Crystal	Symmetry	Theory	Remark	Bulk modulus [GPa]	experiment
hcp gold	-	EAM (force field)	-	166	Au (fcc, Fm-3m): bulk modulus = 166 GPa
α-MoB2	P6/mmm	DFT-r2SCAN	-	314	bulk modulus = 317 GPa (powder, synchrotron XRD in a diamond anvil cell to 32.1 GPa)
Co<sub>5</sub>RuTaCu	Pmm2	MACE-MPA-0 (machine-learned potential)	-	196	-
CuBa<sub>2</sub>TeSe<sub>6</sub>	I4/m	DFT-PBEsol	-	45	-
LiNiF<sub>3</sub>	Pm-3m	MACE-MPA-0 (machine-learned potential)	-	94	-
GeTaCSn	Pmm2	MACE-MPA-0 (machine-learned potential)	doubtful: it relaxed to a cell whose proportions differ from the given one's by over 8%	71	-
HfWCSi	R3m	PET-OMAD-S (machine-learned potential)	doubtful: it relaxed to a cell whose proportions differ from the given one's by over 8%	186	-
Tl2ZnSnS4	C2/m	MACE-MPA-0 (machine-learned potential)	-	24	-
pyrite FeS2	Pa-3	DFT-r2SCAN	-	156	bulk modulus = 143 GPa (pyrite, from single-crystal elastic constants)
CaMgO<sub>2</sub>	Pmn2<sub>1</sub>	DFT-PBEsol	-	102	-
Li2FeSiO4	Amm2	PET-OMat-S (machine-learned potential)	-	45	-
rocksalt zirconium carbide	Fm-3m	PET-OMat-S (machine-learned potential)	-	218	bulk modulus = 209 GPa (ultrasonic)